Calculations on triniobium octachloride (Nb$_3$Cl$_8$) [P$\bar{3}$m1] with r2SCAN+rVV10 yield a bandgap pressure coefficient α$_P$ of -12.7 meV/GPa, a theoretical hydrostatic deformation potential of the gap (dE_g/dlnV) of 0.35 eV, a theoretical dE_g^dir/d ln V of 0.25 eV, a d ln M/d ln V of 0.15 and a bulk modulus B of 27.7 GPa. Calculations on thallium(I) orthovanadate (Tl$_3$VO$_4$) [Imm2] with r2SCAN yield a bandgap pressure coefficient α$_P$ of -156 meV/GPa, a theoretical hydrostatic deformation potential of the gap (dE_g/dlnV) of 4.04 eV, a theoretical dE_g^dir/d ln V of 2.98 eV and a bulk modulus B of 25.8 GPa. Calculations on rubidium lithium aluminum arsenide (Rb$_2$LiAlAs$_2$) [Ibam] with r2SCAN+rVV10 yield a bandgap pressure coefficient α$_P$ of 211 meV/GPa, a theoretical hydrostatic deformation potential of the gap (dE_g/dlnV) of -5.65 eV, a theoretical dE_g^dir/d ln V of -5.29 eV and a bulk modulus B of 26.7 GPa. Calculations on α-quartz silica [P3$_2$21] with r2SCAN yield a bandgap pressure coefficient α$_P$ of 91.3 meV/GPa, a theoretical hydrostatic deformation potential of the gap (dE_g/dlnV) of -3.55 eV, a theoretical dE_g^dir/d ln V of -3.02 eV and a bulk modulus B of 38.9 GPa. In the lab, it shows a bulk modulus of 37.7 GPa (α-quartz, 293 K, adiabatic, Hill average from single-crystal elastic constants, resonance). Calculations on InGeTaO$_6$ [P$\bar{3}$1c] with r2SCAN yield a bandgap pressure coefficient α$_P$ of 47.2 meV/GPa, a theoretical hydrostatic deformation potential of the gap (dE_g/dlnV) of -8.50 eV, a theoretical dE_g^dir/d ln V of -7.98 eV and a bulk modulus B of 180 GPa. Calculations on CaCr$_2$(P$_2$O$_7$)$_2$ [P1] with r2SCAN+U yield a bandgap pressure coefficient α$_P$ of 41.7 meV/GPa, a theoretical hydrostatic deformation potential of the gap (dE_g/dlnV) of -3.58 eV, a theoretical dE_g^dir/d ln V of -3.56 eV, a d ln M/d ln V of 0.06 and a bulk modulus B of 85.8 GPa. Calculations on strontium zinc fluoride (Sr$_2$ZnF$_6$) [Cmce] with r2SCAN yield a bandgap pressure coefficient α$_P$ of 28.5 meV/GPa, a theoretical hydrostatic deformation potential of the gap (dE_g/dlnV) of -1.91 eV, a theoretical dE_g^dir/d ln V of -1.85 eV and a bulk modulus B of 67.0 GPa. With r2SCAN+rVV10, we obtain for InSiS$_3$ [C2/m] a bandgap pressure coefficient α$_P$ of -73.2 meV/GPa, a theoretical hydrostatic deformation potential of the gap (dE_g/dlnV) of 2.13 eV and a bulk modulus B of 29.1 GPa. With r2SCAN+rVV10, we obtain for CsCrP$_2$Se$_7$ [C2] a bandgap pressure coefficient α$_P$ of -25.6 meV/GPa, a theoretical hydrostatic deformation potential of the gap (dE_g/dlnV) of 0.43 eV, a theoretical dE_g^dir/d ln V of 0.43 eV, a d ln M/d ln V of 0.08 and a bulk modulus B of 17.0 GPa. Calculations on Ba$_2$SrB$_6$O$_{12}$ [R$\bar{3}$c] with r2SCAN yield a bandgap pressure coefficient α$_P$ of 95.0 meV/GPa, a theoretical hydrostatic deformation potential of the gap (dE_g/dlnV) of -3.91 eV, a theoretical dE_g^dir/d ln V of -4.29 eV and a bulk modulus B of 41.2 GPa. Calculations on InPSe3S [P1] with r2SCAN+rVV10 yield a bandgap pressure coefficient α$_P$ of -82.9 meV/GPa, a theoretical hydrostatic deformation potential of the gap (dE_g/dlnV) of 1.97 eV, a theoretical dE_g^dir/d ln V of 0.45 eV and a bulk modulus B of 23.8 GPa. With r2SCAN, we obtain for ordered Hf$_{0.5}$Zr$_{0.5}$SiO$_4$ [I$\bar{4}$m2] a bandgap pressure coefficient α$_P$ of 26.3 meV/GPa, a theoretical hydrostatic deformation potential of the gap (dE_g/dlnV) of -6.04 eV, a theoretical dE_g^dir/d ln V of -7.48 eV and a bulk modulus B of 229 GPa. With r2SCAN+rVV10, we obtain for ordered Ba$_{0.75}$Ca$_{0.25}$Se [P4/mmm] a bandgap pressure coefficient α$_P$ of -50.1 meV/GPa, a theoretical hydrostatic deformation potential of the gap (dE_g/dlnV) of 2.13 eV, a theoretical dE_g^dir/d ln V of 2.13 eV and a bulk modulus B of 42.5 GPa. With r2SCAN+rVV10, we obtain for C$_{24}$H$_{20}$N$_4$ [I$\bar{4}$2m] a bandgap pressure coefficient α$_P$ of -47.4 meV/GPa, a theoretical hydrostatic deformation potential of the gap (dE_g/dlnV) of 0.59 eV, a theoretical dE_g^dir/d ln V of 0.36 eV and a bulk modulus B of 12.5 GPa. Calculations on rubidium tetrafluoroaluminate (RbAlF$_4$) [P4/mmm] with r2SCAN yield a bandgap pressure coefficient α$_P$ of 88.3 meV/GPa, a theoretical hydrostatic deformation potential of the gap (dE_g/dlnV) of -5.52 eV, a theoretical dE_g^dir/d ln V of -5.65 eV and a bulk modulus B of 62.6 GPa. Calculations on CrSiF$_6$·4H$_2$O [P2$_1$/c] with r2SCAN+U+rVV10 yield a bandgap pressure coefficient α$_P$ of -23.3 meV/GPa, a theoretical hydrostatic deformation potential of the gap (dE_g/dlnV) of 0.60 eV, a theoretical dE_g^dir/d ln V of 0.56 eV, a d ln M/d ln V of 0.00 and a bulk modulus B of 25.8 GPa. Calculations on potassium cobalt oxide (K$_2$CoO$_2$) [P2$_1$/c] with r2SCAN+U yield a bandgap pressure coefficient α$_P$ of 93.8 meV/GPa, a theoretical hydrostatic deformation potential of the gap (dE_g/dlnV) of -3.22 eV, a theoretical dE_g^dir/d ln V of -3.22 eV, a d ln M/d ln V of 0.08 and a bulk modulus B of 34.3 GPa. Calculations on Bi3PS3 [P21/m] with r2SCAN+rVV10 yield a bandgap pressure coefficient α$_P$ of -156 meV/GPa, a theoretical hydrostatic deformation potential of the gap (dE_g/dlnV) of 4.75 eV, a theoretical dE_g^dir/d ln V of 4.66 eV and a bulk modulus B of 30.5 GPa. Calculations on rubidium lead oxide (Rb$_2$PbO$_2$) [P$\bar{1}$] with r2SCAN+rVV10 yield a bandgap pressure coefficient α$_P$ of 5.2 meV/GPa, a theoretical hydrostatic deformation potential of the gap (dE_g/dlnV) of -0.12 eV, a theoretical dE_g^dir/d ln V of -0.12 eV and a bulk modulus B of 23.3 GPa. Calculations on K$_4$W$_2$O$_6$S$_2$·3H$_2$O [C2/c] with r2SCAN yield a bandgap pressure coefficient α$_P$ of -9.2 meV/GPa, a theoretical hydrostatic deformation potential of the gap (dE_g/dlnV) of 0.21 eV, a theoretical dE_g^dir/d ln V of -0.09 eV and a bulk modulus B of 23.1 GPa. With r2SCAN+U, we obtain for magnesium tantalum vanadium oxide (MgTaV$_2$O$_6$) [P1] a bandgap pressure coefficient α$_P$ of -2.8 meV/GPa, a theoretical hydrostatic deformation potential of the gap (dE_g/dlnV) of 0.50 eV, a theoretical dE_g^dir/d ln V of 0.48 eV, a d ln M/d ln V of 0.27 and a bulk modulus B of 177 GPa. With r2SCAN+U, we obtain for FeP$_2$O$_7$ [P2$_1$] a bandgap pressure coefficient α$_P$ of -8.9 meV/GPa, a theoretical hydrostatic deformation potential of the gap (dE_g/dlnV) of 0.50 eV, a theoretical dE_g^dir/d ln V of 2.28 eV, a d ln M/d ln V of 0.21 and a bulk modulus B of 56.0 GPa. With r2SCAN, we obtain for zinc indium gallium oxide (Zn$_4$InGaO$_7$) [P6$_3$/mmc] a bandgap pressure coefficient α$_P$ of 16.2 meV/GPa, a theoretical hydrostatic deformation potential of the gap (dE_g/dlnV) of -2.66 eV, a theoretical dE_g^dir/d ln V of -2.66 eV and a bulk modulus B of 164 GPa. With r2SCAN, we obtain for Ca3V2O8 [R-3m] a bandgap pressure coefficient α$_P$ of 7.3 meV/GPa, a theoretical hydrostatic deformation potential of the gap (dE_g/dlnV) of -0.71 eV, a theoretical dE_g^dir/d ln V of -0.72 eV and a bulk modulus B of 97.0 GPa. Experimentally, Ca3V2O8 (trigonal whitlockite-related, R3c) has a bulk modulus of 69 GPa (296 K, high-pressure synchrotron powder XRD). With r2SCAN+rVV10, we obtain for C8H9NO5S [P-1] a bandgap pressure coefficient α$_P$ of -133 meV/GPa, a theoretical hydrostatic deformation potential of the gap (dE_g/dlnV) of 1.89 eV, a theoretical dE_g^dir/d ln V of 1.89 eV and a bulk modulus B of 14.2 GPa. Calculations on fcc lanthanum trihydride with r2SCAN yield a bandgap pressure coefficient α$_P$ of -21.3 meV/GPa, a theoretical hydrostatic deformation potential of the gap (dE_g/dlnV) of 1.73 eV, a theoretical dE_g^dir/d ln V of 1.36 eV and a bulk modulus B of 81.2 GPa. In experiments on it, the bulk modulus is 90 GPa. Calculations on Ba$_6$Mn$_5$OS$_{15}$ [C222$_1$] with r2SCAN yield a bandgap pressure coefficient α$_P$ of -9.0 meV/GPa, a theoretical hydrostatic deformation potential of the gap (dE_g/dlnV) of 0.45 eV, a theoretical dE_g^dir/d ln V of 0.91 eV, a d ln M/d ln V of 0.42 and a bulk modulus B of 49.8 GPa. With r2SCAN, we obtain for stannite silver zinc tin sulfide a bandgap pressure coefficient α$_P$ of 23.7 meV/GPa, a theoretical hydrostatic deformation potential of the gap (dE_g/dlnV) of -1.46 eV, a theoretical dE_g^dir/d ln V of -1.46 eV and a bulk modulus B of 61.7 GPa. With r2SCAN, we obtain for La(BF$_4$)$_3$ [P6$_3$/m] a bandgap pressure coefficient α$_P$ of 138 meV/GPa, a theoretical hydrostatic deformation potential of the gap (dE_g/dlnV) of -2.35 eV, a theoretical dE_g^dir/d ln V of -2.34 eV and a bulk modulus B of 17.1 GPa. Calculations on lutetium scandium oxide (Lu$_{15}$ScO$_{24}$) [C2] with r2SCAN yield a bandgap pressure coefficient α$_P$ of 14.6 meV/GPa, a theoretical hydrostatic deformation potential of the gap (dE_g/dlnV) of -2.40 eV, a theoretical dE_g^dir/d ln V of -2.40 eV and a bulk modulus B of 165 GPa. Calculations on CsNi(SCN)3 [P21/c] with r2SCAN yield a bandgap pressure coefficient α$_P$ of -12.0 meV/GPa, a theoretical hydrostatic deformation potential of the gap (dE_g/dlnV) of 0.18 eV, a theoretical dE_g^dir/d ln V of -0.17 eV, a d ln M/d ln V of 0.02 and a bulk modulus B of 14.9 GPa. With r2SCAN, we obtain for sodium osmium hydride (Na$_3$OsH$_7$) [P4$_2$/mnm] a bandgap pressure coefficient α$_P$ of 41.3 meV/GPa, a theoretical hydrostatic deformation potential of the gap (dE_g/dlnV) of -1.30 eV, a theoretical dE_g^dir/d ln V of -1.30 eV and a bulk modulus B of 31.5 GPa.